Task: estimate the SevenNet-l3i5 (machine-learned potential) result for Ba2HfPbO6 [P4/mmm] (remark: without LO-TO splitting).
Answer: highest zone-center phonon frequency 659 cm⁻¹

Q: What does SevenNet-l3i5+D3(BJ) (machine-learned potential) give for ordered Sr0.5Ca0.5ZrO3 [P4/mmm]?
A: The formation energy is -3.20 eV per atom.

Q: What does HSE06 give for a sheet of Bi2S3 (+1% biaxial strain in its plane)?
A: The calculated band gap is 2.11 eV.

Q: What does PBE0@PBE give for AuLi5Cl6 [R3] (+2.4% uniaxial strain along [0001])?
A: The calculated band gap is 4.84 eV.

Q: What does B3LYP give for Sr2TiSnO6 [P4/mmm] (under 9 GPa pressure)?
A: The calculated smallest direct gap is 5.106 eV.

Task: estimate the PBE+D4 result for 2H-CuInO2 (remark: doubtful: it includes the strain energy of another functional's geometry).
Answer: energy relative to the P4mm structure -399.5 meV/atom

Q: What does r2SCAN give for ordered In0.4Al0.6Sb0.2As0.8 [Cm]?
A: The mean electron effective mass is 0.09 electron masses.

Task: estimate the PBE result for YInN2 [P4/nmm].
Answer: volume 14.0 Å³ per atom

Task: estimate the HSE06 result for ordered Zr0.5Hf0.5O2 [P-4m2].
Answer: calculated smallest direct gap 6.060 eV

Task: estimate the PET-OMat-S (machine-learned potential) result for Ti6BC3 [Amm2].
Answer: lowest optical phonon at the zone centre (negative if imaginary) 215.7 cm⁻¹

Task: estimate the PET-OMAD-S (machine-learned potential) result for ordered SnS0.25Se0.5Te0.25 [C2/m].
Answer: bulk modulus 50 GPa

Q: What does PBEsol give for orthorhombic Cu2GeSe3 (ε_biax = +0.5% in the (001) plane)?
A: The density of states within about 0.2 eV of the Fermi level is 0.157 states/eV per atom and the energy relative to the unstrained cell is 0.125 meV/atom.

Task: estimate the rVV10 result for SnS [Pnma] (cell parameters taken from SnSe).
Answer: shear modulus (Hill average) 10.69 GPa, Young's modulus (Hill average) 25.52 GPa and Poisson's ratio (Hill average) 0.194
When SnS (Pnma) is measured, the shear modulus is 23.1 GPa (at room temperature, from the speeds of sound, on a sintered polycrystal). When unstrained SnS (Pnma) is measured, the Young's modulus is 39.6 GPa (ultrasonic pulse echo) and the Poisson's ratio is 0.251 (polycrystal, 97% dense, ultrasonic longitudinal and transverse speeds).

Q: What does PET-OMat-S (machine-learned potential) give for ZrCo3B2 [P6/mmm]?
A: The volume is 10.3 Å³ per atom.
When it is measured, the volume is 10.39 Å³/atom (diffraction).

Q: What does PBE0@PBE give for TaNbSb2O10 [Pm]?
A: The calculated smallest direct gap is 4.544 eV.

Task: estimate the PBEsol result for LiNbS3 [R-3] (-1.5% uniaxial strain along [1-100]).
Answer: lattice constant a 6.081 Å, lattice constant c 17.41 Å, density 3.470 g/cm³, mean distance to the nearest neighbour 2.365 Å, shortest distance from S to its first shell of neighbours 2.330 Å and longest distance from S to its first shell of neighbours 2.589 Å

Task: estimate the PBEsol result for NaMgGa8 [C2/m].
Answer: volume 19.7 Å³ per atom

Task: estimate the PBE result for InGa5Sb6 [R3].
Answer: calculated band gap 0.00 eV

Q: What does PBEsol give for ordered MgSn0.5Si0.5N2 [I-4] (+3% equibiaxial strain in (100), other strain components zero)?
A: The mean distance to the nearest neighbour is 1.916 Å, the shortest distance from Sn to its first shell of neighbours is 2.093 Å and the longest distance from Sn to its first shell of neighbours is 2.098 Å.

Task: estimate the PBE result for ordered K0.5Rb0.5Au [Fm-3m].
Answer: longitudinal speed of sound in a polycrystal 1.921 km/s, transverse speed of sound in a polycrystal 1.082 km/s and elastic Debye temperature 109.8 K

Task: estimate the r2SCAN result for TiNbN2 [P4/mmm] (ε_biax = +2.4% in the (110) plane).
Answer: strain normal to the (110) plane -0.883 %

Q: What does HSE06@PBE give for InSbSTe2 [R3m] (remark: doubtful: the step to a band edge, which was taken from another method's bands, may not hold here)?
A: The calculated band gap is 0.38 eV.

Q: What does r2SCAN give for LiInS2 [I-42d] (cell parameters taken from LiInSe2)?
A: The mean distance to the nearest neighbour is 2.552 Å and the mean distance from the S site to its 4 nearest neighbours is 2.576 Å.

Task: estimate the PET-MAD-S 1.6 (machine-learned potential) result for V [Im-3m] (under 2.5 GPa pressure).
Answer: volume 13.2 Å³ per atom
Experimentally, V (Im-3m) at ambient pressure has a volume of 13.85 Å³/atom (diffraction).